RbLiTa2O6 in Fm-3m (at 2.5 GPa) was studied in GGA-PBEsol, where its shear modulus (Hill average) equals 125.4 GPa, its Young's modulus (Hill average) equals 315.4 GPa, its elastic constant C11 equals 477.9 GPa, its elastic constant C12 equals 85.58 GPa and its elastic constant C44 equals 92.26 GPa. Within DFT-LDA, zinc-blende HgSe in F-43m is found to have a shear modulus (Hill average) of 14.92 GPa, a Young's modulus (Hill average) of 41.17 GPa, an elastic constant C11 of 67.28 GPa, an elastic constant C12 of 51.94 GPa, an elastic constant C44 of 23.24 GPa and a Poisson's ratio (Hill average) of 0.380. In the lab, HgSe (F-43m) shows a shear modulus of 14.8 GPa (isotropic average of measured elastic constants), a C11 of 59.5 GPa (300 K, 10 MHz ultrasonic pulse-echo), a C12 of 43.1 GPa (single crystal, 298 K), a C44 of 22 GPa (cubic) and a Poisson's ratio of 0.361 (isotropic average of measured elastic constants). Within GGA-PBEsol, gallium bismuthide in F-43m, #216 (in the GaSb lattice) is found to have a shear modulus (Hill average) of 21.89 GPa, a Young's modulus (Hill average) of 59.17 GPa, an elastic constant C11 of 85.40 GPa, an elastic constant C12 of 57.18 GPa, an elastic constant C44 of 29.37 GPa and a Poisson's ratio (Hill average) of 0.352. CoFe3S2Se2 in Pm, #6 was studied in PET-OMat-S (machine-learned potential), where its shear modulus (Hill average) equals 60.59 GPa and its Young's modulus (Hill average) equals 155.5 GPa. AlCuTi2 in P4/mmm, #123 was studied in PET-OMat-S (machine-learned potential), where its shear modulus (Hill average) equals 48.33 GPa, its Young's modulus (Hill average) equals 127.2 GPa, its elastic constant C11 equals 150.9 GPa, its elastic constant C12 equals 93.00 GPa, its elastic constant C13 equals 101.0 GPa and its elastic constant C33 equals 146.7 GPa. Within PET-OMat-S (machine-learned potential), LiAgIn2Se4 in I-4 is found to have a shear modulus (Hill average) of 13.99 GPa, a Young's modulus (Hill average) of 37.11 GPa, an elastic constant C11 of 46.46 GPa, an elastic constant C12 of 29.44 GPa, an elastic constant C13 of 30.30 GPa and an elastic constant C33 of 47.96 GPa. Within GGA-PBE, lead zirconate in Pm-3m, #221 (at p = 5 GPa) is found to have a shear modulus (Hill average) of 85.04 GPa, a Young's modulus (Hill average) of 219.9 GPa, an elastic constant C11 of 333.1 GPa, an elastic constant C12 of 99.39 GPa and an elastic constant C44 of 68.61 GPa. Measurements on PbZrO3 (cubic perovskite, Pm-3m) at ambient pressure find a C11 of 180.3 GPa (single crystal, paraelectric phase, softened close to the antiferroelectric transition temperature, Brillouin light scattering) and a C44 of 71.3 GPa (single crystal, paraelectric phase, about 151 K above the antiferroelectric transition, Brillouin light scattering). Within PET-OMAD-S (machine-learned potential), N7Ti4Zr3 in C2/m, #12 is found to have a shear modulus (Hill average) of 138.0 GPa and a Young's modulus (Hill average) of 349.2 GPa. Within MACE-MPA-0 (machine-learned potential), CrFeNi2 in P4mm, #99 is found to have a shear modulus (Hill average) of 81.69 GPa, a Young's modulus (Hill average) of 214.1 GPa, an elastic constant C11 of 329.1 GPa, an elastic constant C12 of 95.32 GPa, an elastic constant C13 of 136.3 GPa and an elastic constant C33 of 300.6 GPa. Ag4Bi3Sb in P-6m2 was studied in MACE-MPA-0 (machine-learned potential), where its shear modulus (Hill average) equals 10.75 GPa, its Young's modulus (Hill average) equals 30.17 GPa, its elastic constant C11 equals 61.06 GPa, its elastic constant C12 equals 53.69 GPa, its elastic constant C13 equals 40.03 GPa and its elastic constant C33 equals 80.79 GPa. ordered Si0.5Ge0.5 in R3, #146 was studied in GFN1-xTB (tight binding), where its shear modulus (Hill average) equals 38.51 GPa, its Young's modulus (Hill average) equals 98.95 GPa, its elastic constant C11 equals 134.6 GPa, its elastic constant C12 equals 52.94 GPa and its elastic constant C13 equals 40.63 GPa. MoTi2NbN4 in P2/m was studied in PET-MAD-S 1.6 (machine-learned potential), where its shear modulus (Hill average) equals 134.6 GPa, its Young's modulus (Hill average) equals 348.1 GPa, its Poisson's ratio (Hill average) equals 0.293, its longitudinal speed of sound in a polycrystal equals 8.031 km/s, its transverse speed of sound in a polycrystal equals 4.344 km/s and its elastic Debye temperature equals 671.9 K. Ag4CoPdSn2 in Pm, #6 was studied in SevenNet-l3i5 (machine-learned potential), where its shear modulus (Hill average) equals 19.01 GPa, its Young's modulus (Hill average) equals 53.79 GPa, its Poisson's ratio (Hill average) equals 0.415, its longitudinal speed of sound in a polycrystal equals 3.652 km/s, its transverse speed of sound in a polycrystal equals 1.393 km/s and its elastic Debye temperature equals 180.6 K. CdZnSiO4 in Imma was studied in MACE-MPA-0 (machine-learned potential), where its shear modulus (Hill average) equals 53.07 GPa and its Young's modulus (Hill average) equals 139.2 GPa. Within MACE-MPA-0 (machine-learned potential), CrMnTi2 in Fm-3m, #225 is found to have a shear modulus (Hill average) of 59.55 GPa, a Young's modulus (Hill average) of 157.4 GPa, an elastic constant C11 of 281.0 GPa, an elastic constant C12 of 80.08 GPa, an elastic constant C44 of 41.37 GPa and a Poisson's ratio (Hill average) of 0.322. Within GGA-PBE, In3GaP4 in P-43m (on the lattice of In3GaAs4) (remark: doubtful) is found to have a shear modulus (Hill average) of 26.22 GPa, a Young's modulus (Hill average) of 62.62 GPa, an elastic constant C11 of 60.25 GPa, an elastic constant C12 of 21.09 GPa, an elastic constant C44 of 31.88 GPa and a Poisson's ratio (Hill average) of 0.194.